DFT results

crystal  symmetry  system  measured  method  calculated minimum direct energy gap [eV]
Cs2LiBiBr6  P4/mmm  -  -  PBEsol  0.623
hexagonal ZnTe  No. 181  -  ZnTe (F-43m): band gap 2.26 eV  HSE06@PBE  1.275
cubic YAl<sub>3</sub>N<sub>4</sub>  No. 221  -  -  HSE06  2.802
Bi<sub>3</sub>Sb<sub>3</sub>Se<sub>2</sub>STe<sub>6</sub>  -  2D form  -  HSE06  1.599
Mg4SeTe3  P3m1  -1.5% biaxial strain in the (0001) plane, other dimensions held  -  HSE06@PBE  2.922
Al2ScInN4  P2/m  +1.6% uniaxial strain along [001]  -  GW (G0W0 from PBEsol)  3.156
thortveitite-type Cd<sub>2</sub>V<sub>2</sub>O<sub>7</sub>  -  -  -  HSE06  4.180
trigonal In<sub>3</sub>BN<sub>4</sub>  No. 156  -  -  PBEsol0  1.771
rhombohedral ordered Sn<sub>1.5</sub>Ge<sub>1.5</sub>N<sub>4</sub>  No. 166  +1.5% biaxial strain in the (0001) plane  -  PBEsol  0.762
InGaAlP3  P3m1  +1.2% shear strain between [1-100] and [0001]  -  GW (G0W0 from LDA)  1.617
monoclinic HfZr<sub>2</sub>O<sub>6</sub>  No. 5  -2% uniaxial strain along [001]  -  HSE06@PBE  6.185
Hf2ZrGeO8  Pmm2  on the lattice of Hf2ZrNbO8  -  AM05  0.866
tetragonal Zr<sub>2</sub>GeSiO<sub>8</sub>  No. 82  +3% biaxial strain in the (110) plane  -  GW (G0W0 from PBE)  5.723
calcite-type AlBO<sub>3</sub>  -  -  -  PBE  5.958
Ba3ZrTi2O9  Pmm2  at 10 GPa  -  HSEsol  3.762
monoclinic Mo<sub>4</sub>Se<sub>4</sub>TeS<sub>3</sub>  No. 8  -  -  PBE0  2.261
TiO<sub>2</sub>-II  -  -1.5% uniaxial strain along [001]  unstrained TiO2 (anatase, I41/amd): smallest direct gap 3.98 eV (experiment quoted from earlier work)  GW (G0W0 from PBE)  4.276
half-Heusler ZrPtSn  -  -  -  GW (G0W0 from PBE)  2.145
monoclinic ordered Ga<sub>0.75</sub>Al<sub>0.25</sub>N  No. 6  -2% biaxial strain in the (001) plane  Ga0.75Al0.25N (alloy, P63mc): band gap 3.95 eV (film, 106 nm, 300 K, spectroscopic ellipsometry)  revTPSS  2.219
hexagonal CrSi<sub>2</sub>  No. 181  at 4.5 GPa  CrSi2 (P6222) at ambient pressure: smallest direct gap 0.67 eV (optical absorption)  GW (G0W0 from PBE)  0.680
tetragonal Pb<sub>3</sub>ZrSn<sub>2</sub>O<sub>9</sub>  No. 123  on the lattice of Pb3ZrTi2O9  -  LDA  2.568
WSe<sub>2</sub>  -  2D form, +1% biaxial strain in its plane  -  HSE06  2.029
cubic Ba<sub>2</sub>BiTaO<sub>6</sub>  No. 225  on the lattice of Pb2BiTaO6  Ba2BiTaO6 (R-3): band gap 3.2 eV (film, 40 nm, optical absorption)  HSE06@PBE  3.634
hexagonal BN  -  +0.75% uniaxial strain along [0001]  BN (hexagonal (layered), P63/mmc): smallest direct gap 6.42 eV (film, 300 K, photocurrent excitation spectroscopy)  non-SCC DFTB+LJ (tight binding)  3.431